First-principles data

CuCl [I41/amd] by DFT (r2SCAN) → cell volume per atom 21 A^3/atom; vs lab value: CuCl (P63mc): volume = 21.25 Å³/atom (diffraction)
MgZnO2 [P-6m2] by hybrid DFT (HSE06) → cell volume per atom 11 A^3/atom